Simulation summary

Sn2GeSi [I-42d]; Boltzmann equation in the hybrid HSE06; share of the lattice thermal conductivity that is tunnelling between modes at 300 K by the Boltzmann equation in HSE06: 0.37 %; ratio of the lattice thermal conductivity in HSE06 at 300 K in the best direction to that in the worst: 1.1; lattice thermal conductivity in HSE06 at 300 K in the worst direction: 59.8 W/(m K); mean width of the phonons, as a share of their frequency, in HSE06 at 300 K: 0.4 %; mean lattice thermal conductivity at 300 K by the Boltzmann equation in HSE06: 61.89 W/(m K)
tetragonal Ni₂BaP₂ [I4/mmm], spin-orbit: if heavy; r2SCAN with the coupling to phonons; Sommerfeld coefficient γ in r2SCAN, with any correction for spin-orbit coupling: 12.74 mJ/(mol K²)
orthorhombic Ga₃GeSbAs₂ [Pmn2₁]; r2SCAN+rVV10; bulk modulus: 68 GPa
TaO2 [C2/m]; r2SCAN+rVV10; volume: 12 Å³ per atom; vs expt.: TaO2 (I41/a): volume = 11.31 Å³/atom (diffraction)
Ag2In2Te3S [C2]; strained cells' stresses (r2SCAN+rVV10); longitudinal modulus, as AMSET was given it: 63 GPa
chalcopyrite copper gallium telluride; r2SCAN's bands fitted to HSE06's (with spin-orbit coupling); band gap of the bands used, in HSE06 with spin-orbit coupling: 1.18 eV
rhombohedral YGdRb₂S₄ [R3̄m]; r²SCAN; density: 4.08 g/cm³; energy above competing phases: 0 meV/atom; cohesive energy: 4.82 eV/atom
rhombohedral PdNi₆ [R3̄]; GGA-PBEsol; phonon-limited resistivity at 300 K along the best direction: 2.45 μΩ cm; mean spin polarisation of a current that phonons alone scatter: 78 %; size of the mean spin polarisation of a current that phonons alone scatter: 78 %; largest spin polarisation along any direction of a current that phonons alone scatter: 79 %
sodium niobate (phase Q); r²SCAN; volume: 12 Å³ per atom; vs expt.: volume = 12.28 Å³/atom (diffraction)
monoclinic BiSbS₃ [C2/m]; r2SCAN+D4; magnetic moment: 0.0 μB per atom
AlSbO4 [Pbcn]; r²SCAN; bulk modulus: 238 GPa
orthorhombic Zn₂AgTlAs₂Se₆ [I222], temperature: 300; Boltzmann equation in PET-MAD, on a structure that the potential relaxed and DFT didn't; share of the lattice thermal conductivity that is tunnelling between modes at 300 K by the Boltzmann equation in a learned potential: 35.56 %; share of the heat-carrying phonons' scattering that is by four-phonon collisions at 300 K by the Boltzmann equation in a learned potential: 13.9 %; free path beyond which half of the heat is carried at 300 K by the Boltzmann equation in a learned potential: 5.1 nm; lattice thermal conductivity along a at 300 K by the Boltzmann equation in a learned potential: 0.38 W/(m K); lattice thermal conductivity along b at 300 K by the Boltzmann equation in a learned potential: 0.46 W/(m K); lattice thermal conductivity along c at 300 K by the Boltzmann equation in a learned potential: 0.45 W/(m K)
Cu2Pd3O5 [P42/m], temperature: 300; Boltzmann equation in r2SCAN+U; mean width of the phonons, as a share of their frequency, at 300 K by the Boltzmann equation in r2SCAN+U: 0.53 %; share of the lattice thermal conductivity that is tunnelling between modes at 300 K by the Boltzmann equation in r2SCAN+U: 0.68 %
Co2Be6B [P-62m], (11-20) surface; r²SCAN; surface energy: 2.0 J/m²
monoclinic Sb₄As₃Se(101̄) surface [Pm]; r2SCAN+rVV10; surface energy: 0.3 J/m²
monoclinic Mo₂BaLi₂O₈ [C2/c]; HSE; calculated band gap: 5.9 eV
orthorhombic copper aluminum oxide [Pna2₁]; DD-RSH-CAM with spin-orbit coupling; calculated band gap: 3.9 eV
orthorhombic Nb₃Ti [Immm], spin-orbit: if heavy; r²SCAN; logarithmic mean energy of the phonons that couple: 13.8 meV; London penetration depth without defects in r2SCAN, with any correction for spin-orbit coupling: 52 nm; coherence length without defects in r2SCAN, with any correction for spin-orbit coupling: 9 nm; spread of the superconducting gap over the Fermi surface in r2SCAN, with any correction for spin-orbit coupling: 24 %; product of λ and the phonons' mean square energy in r2SCAN, with any correction for spin-orbit coupling: 410 meV²
Sc2H2S [P-3m1], (01-11) surface; r²SCAN; surface energy: 0.9 J/m²
gugiaite (BeCa₂Si₂O₇); r²SCAN; magnetic moment: 0.0 μB per atom
ScMnCo4Al2 [P4/mmm], (001) surface; GGA-PBEsol; surface energy: 2.6 J/m²
tetragonal Si₂CTe [P4̄2₁m]; r²SCAN; shear modulus: 32 GPa; Young's modulus: 74 GPa
rhombohedral AlRh₄Mg₃(011̄8) surface [R3̄m]; r²SCAN; surface energy: 1.8 J/m²
rhombohedral MgSc₂B₄N [R3̄m]; r²SCAN; density: 3.48 g/cm³; energy above competing phases: 67 meV/atom; cohesive energy: 5.82 eV/atom; states at Fermi level: 0.16 per eV per atom
tetragonal Ga₂HgSiAs₄(102) surface [I4̄]; r²SCAN; surface energy: 0.6 J/m²
SrPbHg6Ti8O24 [R3]; r²SCAN; density: 7.42 g/cm³; energy above competing phases: 65 meV/atom; cohesive energy: 5.12 eV/atom
trigonal MnSrSbO₆ [P312]; r²SCAN; magnetic moment: 0.2 μB per atom
cubic Cd₁₃Na [Fm3̄c]; r²SCAN; magnetic moment: 0.0 μB per atom
rhombohedral Ti₂AgLaO₆ [R32]; HSE; calculated band gap: 3.0 eV
Ru2InP [Pmmn], (101) surface; r²SCAN; work function: 4.6 eV
orthorhombic calcium scandate [Pnma]; r²SCAN; volume: 12 Å³ per atom; vs expt.: volume = 11.80 Å³/atom (diffraction)
monoclinic Cs₂GeSbS₄I [P2₁]; HSE; calculated least direct gap: 2.78 eV